ordered InP₀.₆₂₅As₀.₃₇₅ [Pm], uniaxial [100] strain of +2.4% by GGA-PBE → first-shell As bond distance (max.) 2.701 Å, strain averaged over the two transverse directions -0.425 %
ordered GeSe₀.₇₅Te₀.₂₅ [Pm] by vdW-DF-cx → mean atomic volume 25 Å3/atom
Co [Fm-3m] by r²SCAN → D(E) averaged from about 0.2 eV below to about 0.2 eV above E_F 0.697 states/eV per atom, average band velocity magnitude at E_F 5.316 10⁵ m/s, spin polarisation near the Fermi level -65.76 %, highest spin moment of any atom 1.951 μ_B [experiment: Co (cubic close-packed (fcc), nanocrystalline, Fm-3m): ordered moment 1.8 μB (film, 21.6 nm, for Co, 300 K, SQUID magnetometry)]
ordered AlAs₀.₅Sb₀.₅ [P-4m2] by RPBE+D3 → conduction-band effective mass 0.14 m0
ordered W₀.₅Mo₀.₅O₃ [P4cc], -0.8% isotropic strain within the (001) plane by MACE-MPA-0 (machine-learned potential) (remark: without LO-TO splitting) → highest Γ-point phonon frequency 997 cm-1
LaTa₃O₉ [C2/m] by GGA-PBEsol (remark: doubtful) → direction-averaged hole mass m_h (harmonic mean) 1.622 m0
orthorhombic BaI₂ by r²SCAN → mean atomic volume 43 Å3/atom [experiment: volume 42.18 Å³/atom (diffraction)]
TaMo [Cmmm] by GGA-PBEsol → D(E) averaged from about 0.2 eV below to about 0.2 eV above E_F 0.697 states/eV per atom, average band velocity magnitude at E_F 6.717 10⁵ m/s
CoBr₂, atomically thin sheet, biaxially strained in plane by +1.5% by GGA-PBEsol → magnetic moment per atom 1.0 μB/atom
TaS₂, atomically thin sheet, biaxially strained in plane by +0.8% by BLYP → lowest zone-centre optic mode frequency (negative when imaginary) 160.8 cm-1
TaNb₂VO₁₀ [P-4], -3.6% isotropic strain within the (001) plane by GGA-PBEsol (remark: doubtful) → conduction-band effective mass 1.26 m0
W₂CuAl₅ [P4/mmm], +0.8% isotropic strain within the (110) plane by GGA-PBE (remark: doubtful: the result may have an error that comes from the set-up or the analysis) → ΔE vs. the undeformed cell 1.906 meV per atom